According to DFT-PBEsol, CdHgSeTe (space group Pmm2) (+3% biaxial strain in the (010) plane) has a total energy per atom referenced to zero strain of 11.88 meV atom⁻¹ and a mean in-plane stress σ_∥ (positive = tensile) of 2.071 GPa.
At the DFT-PBEsol level, CaAuGa intermetallic (space group Pnma) shows a mean atomic volume of 20.9 Å3/atom. In the lab, it shows a volume of 21.31 Å³/atom (diffraction).
According to DFT-r2SCAN, strontium tungsten oxide (Sr2WO4) (space group I4/mmm) has a cell length a of 3.916 Å, a c lattice constant of 12.94 Å, a D_calc of 7.080 g/cm3, a mean nearest-neighbour distance of 2.136 Å, a shortest W–X distance (X in the first shell) of 1.958 Å and a longest W bond length in the first coordination shell of 2.112 Å.
According to DFT-PBEsol, Al3ScO6 (space group R-3) has a static relative permittivity of 34.9.
At the DFT-HSE06 level, Cd2Si2Sb3P (space group C2) shows a calculated minimum direct band gap of 1.122 eV and a hole effective mass (harmonic mean over directions) of 0.150 m0.
According to DFT-PBEsol, VNi7 intermetallic (space group P-6m2) has a Hill-averaged shear modulus G_H of 91.87 GPa, a VRH Young's modulus of 244.2 GPa, an elastic constant C11 of 377.7 GPa, an elastic constant C12 of 183.6 GPa, an elastic constant C13 of 148.7 GPa and an elastic constant C33 of 426.2 GPa.
At the LAK level, Al3P2As (space group C2/c) shows a DOS near E_F (about ±0.4 eV) of 0.283 states/eV per atom.
At the PET-OMat-S (machine-learned potential) level, AsNiO3 (space group Pnma) (remark: not the ground state) shows a bulk modulus of 104 GPa.
At the DFT-r2SCAN level, Cs2BeSi (space group Cmcm) shows an electron band mass of 0.55 m0.
At the SCAN level, NbPt6Zn intermetallic (space group P4/mmm) shows a DOS near E_F (about ±0.2 eV) of 0.493 states/eV per atom.
According to DFT-PBEsol, Na2AlGaS4 (space group C2) has a Hill-averaged shear modulus G_H of 18.91 GPa, a VRH Young's modulus of 46.77 GPa, a ν_VRH of 0.237, a longitudinal wave speed c_L in a polycrystal of 4.532 km s⁻¹ and a transverse sound velocity v_t of the polycrystalline aggregate of 2.661 km s⁻¹.
According to rev-vdW-DF2, GeBi4Se7 (space group P-3m1) (remark: doubtful: the gap is so narrow that the bands may be inverted) has a hole effective mass (harmonic mean over directions) of 0.150 m0.
At the HSE06+D3 level, Se2S (space group P1) shows a longest S bond length in the first coordination shell of 2.190 Å.
At the HSE06+D3 level, n-butane (C4H10) (at 1 GPa) shows a calculated band-gap energy of 8.72 eV.
At the DFT-HSE06 level, CuCNS (space group P63mc) (+1.12% shear strain between [0001] and [11-20]) shows a calculated minimum direct band gap of 3.555 eV, a hole effective mass (harmonic mean over directions) of 0.758 m0, a total energy per atom referenced to zero strain of 0.071 meV atom⁻¹ and a shear stress component of 0.102 GPa. In the lab, CuCNS (rhombohedral beta-CuCNS, R3m) shows a smallest direct gap of 3.84 eV (film, UV-vis absorption).
At the HSE06+D3 level, AgGaP2SeS5 (space group P1) shows a cell length a of 6.055 Å, a lattice parameter b of 6.109 Å, a c lattice constant of 6.913 Å, a D_calc of 3.723 g/cm3 and a mean nearest-neighbour distance of 2.151 Å.
At the DFT-PBEsol level, Ti5Cu3Ga2 (space group P3m1) shows a mean atomic volume of 14.9 Å3/atom.
According to PET-OMat-S (machine-learned potential), palladium nickel antimonide (Pd5Ni2Sb) (space group I4/mmm) has a mean atomic volume of 14.8 Å3/atom.
At the DD-RSH-CAM level, H5NCl2 (space group Imm2) (+1.8% shear strain between [010] and [001]) shows a calculated minimum direct band gap of 9.167 eV.
According to HSE06+D3(BJ), Cu2SnTe3 (space group P21/m) (on the lattice of Cu2TiTe3) has a calculated band-gap energy of 0.00 eV.
According to DFT-PBEsol, V2MoAl (space group P42/mmc) (-1% uniaxial strain along [110]) has a calculated band-gap energy of 0.00 eV.
According to B3LYP, ZrSiC2 (space group P63mc) has a calculated band-gap energy of 2.01 eV.
According to HISS, scandium bismuth telluride (ScBiTe) (space group P4/nmm) has a mean atomic volume of 26.9 Å3/atom.
According to DFT (LDA), yttrium indium sulfide (Y4InS3) (space group I4/mmm) has a DOS near E_F (about ±0.2 eV) of 0.297 states/eV per atom.
According to DFT-r2SCAN, manganese iron zirconium germanide (MnFeZrGe2) (space group I-4m2) (+1% biaxial strain in the (110) plane) has a DOS near E_F (about ±0.2 eV) of 0.469 states/eV per atom, a spin polarization around the Fermi energy of 25.49 % and a maximum spin magnetic moment on a single atom of 3.077 μB.
At the DFT-HSE06 level, indium telluride (In5Te6) (space group C2/m) (-1.5% biaxial strain in the (010) plane) shows a DOS near E_F (about ±0.4 eV) of 0.263 states/eV per atom, a total energy per atom referenced to zero strain of 3.115 meV atom⁻¹ and a mean in-plane stress σ_∥ (positive = tensile) of -1.032 GPa.
At the PBEsol+DMFT level, palladium zinc oxide (Pd3ZnO6) (space group Cmmm) (-0.5% uniaxial strain along [010]) shows a max. long-lived d moment (PM state) of 0.000 μB and a maximum equal-time d-shell moment of 0.879 μB.
At the DFT-HSE06 level, CoMn intermetallic (space group Pnma) shows a calculated band-gap energy of 0.00 eV.
According to DFT-r2SCAN, TaNi7 (space group P-6m2) has an elastic constant C33 of 408.2 GPa, an elastic constant C44 of 68.93 GPa, a ν_VRH of 0.337, a longitudinal wave speed c_L in a polycrystal of 5.630 km s⁻¹, a transverse sound velocity v_t of the polycrystalline aggregate of 2.794 km s⁻¹ and a Θ_D (elastic) of 416.8 K.
At the GW (G0W0@PBE) level, Cu2ZnCdGa2S6 (space group P1) (-1.2% biaxial strain in the (001) plane) shows a calculated band-gap energy of 1.08 eV.
At the DFT-r2SCAN level, K2In2IBr5 (space group P1) shows a mean atomic volume of 37.8 Å3/atom.
At the DFT-r2SCAN level, indium nickel fluoride (InNiF6) (space group R-3) (spins alternating (0001) planes) shows a DOS near E_F (about ±0.4 eV) of 0.342 states/eV per atom and a maximum spin magnetic moment on a single atom of 0.961 μB.